Calculations on chalcopyrite AgAlTe2 (P = 3 GPa) with HSE06 hybrid DFT yield a change in volume of -5.581 %.
With GGA-PBEsol, we obtain for AuCdGa2 (Cmcm) a density of states within about 0.2 eV of the Fermi level of 0.309 states/eV per atom.
Calculations on 4H-Ge with Tersoff (force field) yield a volume of 22.6 Å³/atom. In experiments on Ge (Fd-3m), the volume is 22.64 Å³/atom (298 K, diffraction).
Calculations on a freestanding sheet of GeSeTe with rev-vdW-DF2 yield a density of states within about 0.2 eV of the Fermi level of 0.874 states/eV per atom.
Calculations on Ti4GaS8 (F-43m) with MS0 yield a density of states within about 0.4 eV of the Fermi level of 0.617 states/eV per atom.
With DFT-LDA, we obtain for 2H-NbSe2 (P63/mmc) (remark: doubtful: a label or description may not fit the structure that was computed) an energy of formation of -0.90 eV/atom.
With r2SCAN meta-GGA, we obtain for Ba2UP2O10 (C2/m) (+2.25% biaxial strain parallel to (100)) a volume of 16.1 Å³/atom. When unstrained Ba2UP2O10 (C2/m) is measured, the volume is 15.35 Å³/atom (293 K, diffraction).
With r2SCAN meta-GGA, we obtain for Rb2Ag2ZrSe4 (C222) (at 2 GPa) a volume of 28.4 Å³/atom.
Calculations on FeNi3Ag (Cmcm) with EAM (force field) yield a volume of 12.6 Å³/atom.
With r2SCAN meta-GGA, we obtain for YbAg2P2 (P-3m1) an elastic constant C33 of 117.0 GPa, an elastic constant C44 of 38.26 GPa, a Poisson's ratio (Hill average) of 0.316, a longitudinal speed of sound in a polycrystal of 4.107 km/s, a transverse speed of sound in a polycrystal of 2.131 km/s and an elastic Debye temperature of 264.0 K.
Calculations on Ta8Ru3Zn (P4/mmm) with r2SCAN meta-GGA yield a density of states within about 0.4 eV of the Fermi level of 0.714 states/eV per atom.
Calculations on NaLu2NbO6 (P2_1/c) with WC (remark: doubtful: it includes the strain energy of another functional's geometry) yield an energy of formation of -3.19 eV/atom.